{"compound": "Y2Fe2Co15", "space_group": "R-3m", "method": "r2SCAN, with independent particles", "extinction coefficient k of the film at 248 nm": 2.25, "optical constant n of the film at a wavelength of 248 nm": 1.22}
{"compound": "Fe2(C2O4)(HPO4)2·4H2O", "space_group": "P2_1/c", "measured": "volume = 9.59 Å³/atom (120 K, diffraction)", "method": "r2SCAN+U", "volume per atom [A^3/atom]": 10}
{"compound": "monoclinic palladium diselenide", "method": "r²SCAN", "calculated minimum vertical gap between the valence and conduction bands [eV]": 0.23}
{"compound": "Cu3AsSe2S2", "space_group": "Pmn21", "system": "(110) surface", "method": "r²SCAN", "surface energy per unit area [J/m2]": 0.2}
{"compound": "huntite-type SmAl3(BO3)4", "method": "r2SCAN+rVV10", "D_calc [g/cm3]": 4.28, "formation energy ΔE_cp relative to the most competing phases [meV atom⁻¹]": -13}
{"compound": "AgCuInGaTe4", "space_group": "I-4", "system": "(102) surface", "method": "r²SCAN", "surface energy per unit area [J/m2]": 0.3}
{"compound": "La4CO3", "space_group": "Cmmm", "method": "r2SCAN+rVV10", "net magnetic moment μ [μB/atom]": 0.0}
{"compound": "YCrO4F", "space_group": "P2_1/c", "method": "r2SCAN+U", "D_calc [g/cm3]": 4.05, "formation energy ΔE_cp relative to the most competing phases [meV atom⁻¹]": 8}
{"compound": "TlCuThSe3", "space_group": "Cmcm", "method": "HSE06", "calculated E_gap [eV]": 2.5}
{"compound": "Sc5AsSe5", "space_group": "C2/m", "system": "(010)-oriented surface", "method": "r²SCAN", "surface energy per unit area [J/m2]": 0.5}
{"compound": "scheelite-type barium tungstate", "space_group": "I4_1/a", "method": "strained cells' stresses (r2SCAN+U)", "AMSET input longitudinal modulus [GPa]": 98}
{"compound": "barium hexaselenohypodiphosphate", "space_group": "P2_1/c", "system": "(011)-oriented surface", "method": "r2SCAN+rVV10", "surface energy per unit area [J/m2]": 0.3}